Calculated properties

## Ga6MnNi5 (space group Immm)
DFT-r2SCAN results
remark: not the ground state; doubtful: it relaxed to a cell whose proportions differ from the given one's by over 8%
density of states within about 0.4 eV of the Fermi level: 0.464 states/eV per atom
spin polarisation near the Fermi level: -12.61 %
largest spin moment on one atom: 3.423 μB

## HfN6Zr5 (space group P-62m)
r2SCAN+D3(BJ) results
formation energy: -1.68 eV/atom

## silver(I) perrhenate (space group I41cd)
DFT-PBEsol results
remark: without LO-TO splitting
highest zone-center phonon frequency: 958 cm-1
experimental value: AgReO4 (I41/a): highest zone-centre phonon 943 cm⁻¹ (powder, Raman)

## C3LuN6Sc (space group R3)
DD-RSH-CAM results
onset of strong absorption (10 per μm): 5.813 eV
reflectance at 589 nm: 9.903 %
refractive index at 589 nm: 1.918
extinction coefficient at 589 nm: 0.000
refractive index at 193 nm: 2.627
extinction coefficient at 193 nm: 1.031

## AlPtSr2 (space group R3m), under biaxial strain of +1.2% in the (0001) plane
PET-OMat-S (machine-learned potential) results
volume: 34.9 Å³/atom

## La3Mg3NiPt2 (space group P-62m)
OFR2 results
theoretical band gap: 0.00 eV

## AsKTe3 (space group Immm)
DFT-r2SCAN results
formation energy: -0.28 eV/atom

## A15 triniobium germanide (space group Pm-3n), under biaxial strain of -1.5% in the (111) plane
DFT-r2SCAN results
volume: 16.8 Å³/atom
experimental value: unstrained Nb3Ge (Pm-3n): volume 17.25 Å³/atom (diffraction)

## Fe7Co (space group I4/mmm)
EAM (force field) results
bulk modulus: 175 GPa

## Ga4Hf5 (space group P63/mcm)
DFT-r2SCAN results
density: 11.56 g/cm³
mean distance to the nearest neighbour: 2.766 Å
lattice constant a: 8.233 Å
lattice constant c: 5.734 Å
mean distance from the Ga site to its first shell of neighbours: 2.869 Å

## C8H20Cu2I2N4S4 (space group P-1), under biaxial strain of +0.75% in the (010) plane
HSE06+D3 results
volume: 12.5 Å³/atom
experimental value: unstrained C8H20Cu2I2N4S4 (P-1): volume 12.75 Å³/atom (296 K, diffraction)

## LaOScTe2 (space group P4/nmm)
DFT-PBEsol results
volume: 25.1 Å³/atom